How well do first-principles methods describe C10H8N2 (P21/c)?

Volume. Calculations give 9.212 Å³/atom with LDA, 10.51 Å³/atom with HSE06+D3, 10.19 Å³/atom with PET-MAD-S 1.6+D3(BJ) (machine-learned potential), 10.15 Å³/atom with r2SCAN+D3(BJ), 10.07 Å³/atom with r2SCAN+rVV10+SOC, 10.07 Å³/atom with r2SCAN+rVV10, 10.08 Å³/atom with rVV10 and 11.56 Å³/atom with BEEF-vdW. In the lab it is 10.67 Å³/atom (100 K, diffraction).